Simulation summary

Within GFN1-xTB (tight binding), wurtzite GaP (-1.5% biaxial strain in the (0001) plane) is found to have a cell volume per atom of 22.0 Å³ per atom. In experiments on unstrained GaP (F-43m), the volume is 20.24 Å³/atom (diffraction).
trigonal HgSb2SnTe5 in P3m1 was studied in DFT (LDA), where its cell volume per atom equals 30.0 Å³ per atom.
SiGe5N8 in Pm (-1% uniaxial strain along [010]) was studied in PET-MAD-S 1.6 (machine-learned potential), where its cell volume per atom equals 11.9 Å³ per atom.
Within DFT-PBE, tetragonal C4MgOs2Ti in P4mm is found to have a cell volume per atom of 11.9 Å³ per atom.
BaPbO3 in Imma was studied in DFT-PBE, where its cell volume per atom equals 16.4 Å³ per atom. In experiments on BaPbO3 (Imma), the volume is 15.44 Å³/atom (diffraction).
orthorhombic AgAu2 in Cmmm was studied in TPSS, where its cell volume per atom equals 17.8 Å³ per atom.
ZrSn2GeO8 in Cmm2 was studied in DFT-PBE, where its cell volume per atom equals 12.0 Å³ per atom.
Within DFT-r2SCAN, rhombohedral P3Sn in R-3m is found to have a cell volume per atom of 21.3 Å³ per atom. When P3Sn (R-3m) is measured, the volume is 20.65 Å³/atom (diffraction).
Sc2AgSiN4 in P-6m2 was studied in PET-MAD-S 1.6 (machine-learned potential), where its cell volume per atom equals 12.4 Å³ per atom.
HfSi3O8 in C2/m was studied in DFT (LDA), where its cell volume per atom equals 8.7 Å³ per atom.
Within PET-MAD-S 1.6 (machine-learned potential), tetragonal ordered K0.4Na0.6Br in I4/mmm is found to have a cell volume per atom of 30.4 Å³ per atom.
Within DFT-PBE, B2 AgSc is found to have a cell volume per atom of 20.3 Å³ per atom. Experimentally, it has a volume of 19.86 Å³/atom (diffraction).